Formula & Symmetry & System & Functional & Remark & Calculated band gap [eV] & experiment \\
\hline
orthorhombic Ga$_3$AlNAs$_3$ & #25 & - & HSE06 hybrid DFT & - & 0.63 & - \\
cubic NbCoSi & #216 & - & DFT-LDA & - & 0.83 & - \\
tetragonal HfTiMnPt & #99 & - & HSE06 hybrid DFT & - & 0.00 & - \\
trigonal Sr$_2$SH$_2$ & #164 & lattice fixed to that of Ba$_2$SH$_2$ & HSE06 hybrid DFT & doubtful: two programs disagree under PBEsol & 2.99 & - \\
wurtzite gallium arsenide & - & (11$\bar{2}$0) in-plane biaxial strain of -1.5% & SCAN0 & - & 2.11 & unstrained GaAs (F-43m): band gap = 1.42 eV (300 K) \\
β-CuCNS & #186 & +1.8% shear, axes [0001] and [1$\bar{1}$00] & HSE06 hybrid DFT & - & 3.23 & unstrained CuCNS (P63mc): band gap = 3.6 eV \\
orthorhombic Co$_2$RhNi$_3$Mg$_6$ & #71 & (001) in-plane biaxial strain of +1% & r²SCAN+SOC & - & 0.00 & - \\
tetragonal V$_2$CO & #123 & - & PBEsol+DMFT & not the ground state & 0.00 & - \\
orthorhombic PtRhCu$_2$ & #65 & lattice fixed to that of PtAgCu$_2$ & HISS & - & 0.00 & - \\
rhombohedral HfNb$_2$MoO$_6$ & #146 & lattice fixed to that of HfV$_2$MoO$_6$ & MS-PBEl & - & 0.00 & - \\
orthorhombic Zr$_2$Co$_2$Ag & #71 & (001) plane strained biaxially by +1.5%, remaining dimensions unchanged & PBEsol+DMFT & - & 0.00 & - \\
ZrSnO4 & I-4m2 & +0.8% biaxial strain in the (001) plane & GGA-PBEsol & - & 3.17 & - \\
InBi2AsTa4O16 & P1 & - & DD-r²SCANH & - & 4.56 & - \\
tetragonal Ca$_4$AsBiO & #107 & - & HSE06 hybrid DFT & - & 1.75 & - \\
hexagonal SrHOI & #186 & - & GLLB-SC & - & 6.35 & - \\
orthorhombic Nb$_3$Ru$_4$Al & #65 & - & HSE12 & - & 0.00 & - \\
tetragonal AlPSe$_4$ & #82 & lattice fixed to that of AlPS$_4$ & MN12-SX & - & 1.92 & - \\
cubic Ag$_4$LaY & #216 & - & HSE06 hybrid DFT & - & 0.00 & - \\
Mg2V3O8 & P63mc & - & HISS & doubtful: the cells may differ in a second way, such as a distortion that only some of them made, so their differences needn't come from the stated change & 3.61 & - \\
monoclinic TiSiO$_4$ (titanium orthosilicate) & #13 & lattice fixed to that of SnSiO$_4$ & PBE0 & - & 4.38 & - \\
YAsTe & P4/nmm & at 1.5 GPa & rev-vdW-DF2 & - & 0.00 & - \\
hexagonal YRuGa & #189 & - & HSE06 hybrid DFT & - & 0.00 & - \\
CsCl-type RhY & - & - & GGA-PBEsol & - & 0.00 & - \\
rhombohedral RaGa$_2$Br$_6$ & #146 & - & HSEsol & - & 4.13 & - \\